{"formula": "As5Ga8In2Sb5", "sg": "Cm", "xc": "PBEsol", "mean atomic volume [A^3/atom]": 27}
{"formula": "LiZn", "sg": "Fd-3m", "xc": "PET-OMat-S (machine-learned potential)", "mean atomic volume [A^3/atom]": 15, "experiment": "volume 15.14 Å³/atom (diffraction)"}
{"formula": "HfS2", "sg": "P2_1/c", "xc": "PET-OMat-S (machine-learned potential)", "mean atomic volume [A^3/atom]": 20}
{"formula": "CdGeLi2Se4", "sg": "I-42m", "xc": "SevenNet-l3i5+D3(BJ) (machine-learned potential)", "mean atomic volume [A^3/atom]": 24}
{"formula": "TaGe", "sg": "Cmmm", "xc": "PBEsol", "mean atomic volume [A^3/atom]": 19}
{"formula": "CrMo7N8", "sg": "Pmm2", "case": "(001)-plane biaxial strain: +2.4%", "xc": "PBEsol", "mean atomic volume [A^3/atom]": 10}
{"formula": "Li6LaYP4", "sg": "P2/m", "xc": "SevenNet-0+D3(BJ) (machine-learned potential)", "mean atomic volume [A^3/atom]": 16}
{"formula": "Ge2PtSe3", "sg": "Immm", "xc": "PBEsol", "mean atomic volume [A^3/atom]": 20}
{"formula": "zinc-blende CdTe", "sg": "F-43m", "case": "(001)-plane biaxial strain: +0.75%", "xc": "PET-OMAD-S (machine-learned potential)", "mean atomic volume [A^3/atom]": 34, "experiment": "unstrained CdTe (F-43m): volume 34.01 Å³/atom (diffraction)"}
{"formula": "zinc-blende Si0.5Ge0.5", "xc": "vdW-DF-cx", "mean atomic volume [A^3/atom]": 22}
{"formula": "CoFe6Mo", "sg": "P-6m2", "xc": "PBEsol", "mean atomic volume [A^3/atom]": 11}
{"formula": "AlAsGa3P3", "sg": "P3m1", "xc": "PBEsol", "mean atomic volume [A^3/atom]": 21}
{"formula": "AlCuO2", "sg": "R3m", "xc": "PBEsol", "mean atomic volume [A^3/atom]": 11, "experiment": "AlCuO2 (R-3m): volume 10.04 Å³/atom (diffraction)"}
{"formula": "Te", "sg": "Pm-3m", "case": "(001)-plane biaxial strain: -2.4%", "xc": "PBEsol", "mean atomic volume [A^3/atom]": 30, "experiment": "unstrained Te (P3121): volume 33.94 Å³/atom (diffraction)"}
{"formula": "ordered Ge1.5Si1.5N4", "sg": "Pm", "case": "(100)-plane biaxial strain: +0.75%", "xc": "PET-OMat-S (machine-learned potential)", "mean atomic volume [A^3/atom]": 12}
{"formula": "InO3Sc", "sg": "R3c", "xc": "PBEsol", "mean atomic volume [A^3/atom]": 12}
{"formula": "PtSe4Zr", "sg": "P2/m", "xc": "r2SCAN+rVV10", "mean atomic volume [A^3/atom]": 23}
{"formula": "CsRbPtI6", "sg": "F-43m", "case": "-1.6% biaxial strain in the (111) plane", "xc": "r2SCAN", "mean atomic volume [A^3/atom]": 41}
{"formula": "TaW3S2Se6", "sg": "Pm", "xc": "GFN1-xTB (tight binding)", "mean atomic volume [A^3/atom]": 18}
{"formula": "TiO2", "sg": "P3121", "case": "+1% uniaxial strain along [11-20]", "xc": "GFN1-xTB (tight binding)", "mean atomic volume [A^3/atom]": 17, "experiment": "unstrained TiO2 (P42/mnm): volume 10.40 Å³/atom (diffraction)"}
{"formula": "WS2", "sg": "P63/mmc", "case": "+3% biaxial strain in the (0001) plane", "xc": "SevenNet-0+D3(BJ) (machine-learned potential)", "mean atomic volume [A^3/atom]": 18, "experiment": "unstrained WS2 (P63/mmc): volume 17.68 Å³/atom (diffraction)"}
{"formula": "cubic perovskite O3SrZr", "xc": "LDA", "mean atomic volume [A^3/atom]": 14, "experiment": "O3SrZr (Pnma): volume 13.79 Å³/atom (diffraction)"}
{"formula": "GeSi9C2", "sg": "Cm", "xc": "r2SCAN", "mean atomic volume [A^3/atom]": 17}
{"formula": "coesite (O2Si)", "xc": "PBEsol", "mean atomic volume [A^3/atom]": 12, "experiment": "volume 11.38 Å³/atom (diffraction)"}
{"formula": "Y3Si6N11", "sg": "P4bm", "xc": "MACE-MPA-0+D3(BJ) (machine-learned potential)", "mean atomic volume [A^3/atom]": 12}
{"formula": "AlGeInLa2Si", "sg": "Imm2", "case": "-0.75% uniaxial deformation along [100]", "xc": "PBEsol", "mean atomic volume [A^3/atom]": 24}
{"formula": "IKMgNiO6", "sg": "P312", "case": "(0001)-plane biaxial strain: +2.4%", "xc": "PBEsol", "mean atomic volume [A^3/atom]": 16}
{"formula": "AgAs2CuS2", "sg": "Pmn2_1", "xc": "PBE", "mean atomic volume [A^3/atom]": 22}
{"formula": "CrCs3F12V2", "sg": "Amm2", "xc": "PBEsol", "mean atomic volume [A^3/atom]": 17}
{"formula": "ordered HgS0.5Se0.5", "sg": "P3m1", "case": "(0001)-plane biaxial strain: -3%", "xc": "r2SCAN", "mean atomic volume [A^3/atom]": 27}
{"formula": "SnGeSSe", "sg": "R3m", "xc": "r2SCAN", "mean atomic volume [A^3/atom]": 25}
{"formula": "S2Se2SnW", "sg": "P-6m2", "xc": "PBE+D3(BJ)", "mean atomic volume [A^3/atom]": 21}